{"compound": "AuBiTe", "system": "(001) film, about 10 Å thick (on the ordered crystal's own axes), with As for the outermost Bi", "method": "DFT-LDA", "vacuum work function [eV]": 4.76}
{"compound": "trigonal potassium hexahydridosilicate", "method": "r²SCAN+D4", "remark": "doubtful: it includes the strain energy of another functional's geometry", "formation energy per atom [eV/atom]": -0.25}
{"compound": "SrMgInAl2", "space_group": "Imm2, #44", "method": "r2SCAN meta-GGA", "electronic density of states near the Fermi level (within about 0.4 eV) [states/eV per atom]": 0.267}
{"compound": "V3W5 (110) surface", "space_group": "P4/mmm, #123", "system": "8.7 Å film", "method": "HSE06 hybrid DFT", "remark": "doubtful", "electronic density of states near the Fermi level (within about 0.2 eV) [states/eV per atom]": 0.500}
{"compound": "Ir5Pt (110) surface", "space_group": "P4/mmm, #123", "system": "7.7 Å film", "method": "N12", "calculated VBM–CBM gap [eV]": 0.00}
{"compound": "Mo3S2Se3Te", "space_group": "Cm, #8", "method": "rev-vdW-DF2", "remark": "doubtful", "conduction-band effective mass [m₀]": 0.61}
{"compound": "Ta9Nb2 (110) surface", "space_group": "C2/m, #12", "system": "8.9 Å film", "method": "DFT-LDA", "calculated VBM–CBM gap [eV]": 0.00}
{"compound": "PtAg2", "system": "slab cut parallel to the (10-11) plane, about 11 Å thick ({511} on the underlying cubic axes), with Au for the outermost Ag", "method": "rev-vdW-DF2", "vacuum work function [eV]": 5.49}
{"compound": "TaW2MoSe8", "space_group": "Cm, #8", "system": "neutral vacant W site (site 1 of 2), 24-atom cell", "method": "r²SCAN+D3(BJ)", "mean outward NN displacement Δr around the defect [angstrom]": 0.041, "maximum host-atom displacement Δr_max [angstrom]": 0.482}
{"compound": "Ni5Al (010) surface", "space_group": "Pmmn, #59", "system": "11.1 Å film", "method": "DFT-LDA", "magnetization M [μB/atom]": 0.24}
{"compound": "Mg9LaSc2", "space_group": "C2/m, #12", "system": "Sc-site Zr, 1 in 6", "method": "DFT (PBEsol)", "electronic density of states near the Fermi level (within about 0.4 eV) [states/eV per atom]": 0.922}
{"compound": "Sr2Cu7AgAs4", "space_group": "Cc", "system": "far pair", "method": "HSE06 hybrid DFT", "remark": "doubtful: it includes the strain energy of another functional's geometry", "binding energy Eb of the defect pair (negative for attraction) [eV]": 0.037}
{"compound": "Ir4Cu (101) surface", "space_group": "I4/m, #87", "system": "6.4 Å film", "method": "vdW-DF-cx", "remark": "doubtful: it includes the strain energy of another functional's geometry", "surface energy σ [J/m2]": 3.75}
{"compound": "La2Ni2In (100) surface", "space_group": "P4/mbm, #127", "system": "7.5 Å film", "method": "WC", "remark": "doubtful: it includes the strain energy of another functional's geometry", "surface energy σ [J/m2]": 1.36}
{"compound": "YScInN3 (100) surface", "space_group": "P4/nmm, #129", "system": "9.9 Å film", "method": "MS0", "IP [eV]": 3.71}
{"compound": "Ir2CuZn", "space_group": "P4mm", "system": "neutral Zn-on-Ir antisite (next to 4 Cu and 8 Ir), 32-atom cell", "method": "r2SCAN meta-GGA", "electronic density of states near the Fermi level (within about 0.4 eV) [states/eV per atom]": 0.625}
{"compound": "Hf3TaSe8", "system": "neutral Ta antisite on the Hf site (site 2 of 2) in a sheet, 36-atom cell, from the pure elements", "method": "DFT (PBEsol)", "E_f [eV]": 1.77}
{"compound": "Co7Ni5", "space_group": "Pmm2", "system": "neutral Co vacancy (site 5 of 5), 36-atom cell", "method": "DFT (PBEsol)", "electronic density of states near the Fermi level (within about 0.4 eV) [states/eV per atom]": 1.167, "spin polarization around the Fermi energy [%]": -63.16, "total spin magnetic moment of the cell [Bohr magnetons]": 42.87, "max. atomic spin moment ms [Bohr magnetons]": 1.754}
{"compound": "Mg2Ta2Ir3", "space_group": "R-3m, #166", "system": "neutral vacant Ir site (14-fold site), 28-atom cell, from the pure elements", "method": "r2SCAN meta-GGA", "E_f [eV]": 1.82}
{"compound": "IrCo3Si2", "space_group": "Pmc21, #26", "system": "neutral Co antisite on the Ir site, 24-atom cell", "method": "DFT (PBEsol)", "electronic density of states near the Fermi level (within about 0.4 eV) [states/eV per atom]": 0.929, "spin polarization around the Fermi energy [%]": -9.48, "total spin magnetic moment of the cell [Bohr magnetons]": 4.565, "max. atomic spin moment ms [Bohr magnetons]": 0.619}
{"compound": "Rb2AgCuBr4Cl2", "space_group": "I4/mmm", "system": "neutral Cu-on-Ag antisite, 40-atom cell", "method": "r2SCAN meta-GGA", "maximum host-atom displacement Δr_max [angstrom]": 0.250}
{"compound": "Fe2Sn13", "space_group": "P-1, #2", "method": "DFT (PBEsol)", "cell length a [angstrom]": 6.869, "length of lattice vector b [angstrom]": 6.963, "lattice parameter c [angstrom]": 8.527, "ρ [g/cm3]": 7.356, "mean nearest-neighbour (NN) spacing [angstrom]": 2.603, "minimum nearest-neighbour distance [angstrom]": 2.431}
{"compound": "SrLaPt2P2", "space_group": "P63/mmc, #194", "system": "neutral P antisite on the Pt site, 36-atom cell, from the pure elements", "method": "r²SCAN+D3(BJ)", "E_f [eV]": 1.45}
{"compound": "UPtGe (100) surface", "space_group": "Imm2, #44", "system": "8.7 Å film", "method": "r2SCAN meta-GGA", "magnetization M [μB/atom]": 0.87}
{"compound": "K2PbSSe", "space_group": "P21/m, #11", "method": "r²SCAN+rVV10", "remark": "doubtful: it includes the strain energy of another functional's geometry", "formation energy per atom [eV/atom]": -1.06}
{"compound": "chalcostibite copper antimony disulfide", "space_group": "Pnma, #62", "system": "Cu-site Au, 1 in 8", "method": "r2SCAN meta-GGA", "calculated widest DOS gap near the Fermi level EF [eV]": 0.944, "calculated energy gap between occupied and unoccupied states [eV]": 0.944, "experiment": "CuSbS2 (Pnma): optical gap 1.4 eV (taken as an indirect edge, at an unstated temperature, by diffuse reflectance, on a powder)"}
{"compound": "BaSrCa2Sb2O (100) surface", "space_group": "I4mm, #107", "system": "12.0 Å film", "method": "DFT-LDA", "remark": "doubtful: it includes the strain energy of another functional's geometry", "surface energy σ [J/m2]": 0.99}
{"compound": "Mg2Ni3As", "space_group": "P63/mmc", "system": "(10-10) surface, 4.3 Å film", "method": "DFT (PBEsol)", "surface energy σ [J/m2]": 1.72}
{"compound": "In7GaP5As3", "space_group": "P3m1, #156", "system": "neutral vacant In site (site 1 of 7), 48-atom cell, from the pure elements", "method": "r²SCAN+SOC", "remark": "doubtful: it includes the strain energy of another functional's geometry", "E_f [eV]": 4.42}
{"compound": "zinc metagermanate ilmenite", "system": "Ge-site Fe, 1 in 8", "method": "HSE06 hybrid DFT", "remark": "doubtful: the run may have ended in a false, metastable or unconverged electronic or spin state", "calculated widest DOS gap near the Fermi level EF [eV]": 2.493, "calculated energy gap between occupied and unoccupied states [eV]": 0.000}
{"compound": "rock-salt lead selenide", "space_group": "Fm-3m, #225", "system": "Pb-site Y, 1 in 16", "method": "HSE06 hybrid DFT", "calculated widest DOS gap near the Fermi level EF [eV]": 0.889, "calculated energy gap between occupied and unoccupied states [eV]": 0.000, "experiment": "undoped PbSe (cubic, Fm-3m): band gap 0.28 eV (direct)"}
{"compound": "LaGa2SiGe", "space_group": "P3m1, #156", "method": "DFT (PBEsol)", "volume [Å^3/atom]": 21.7}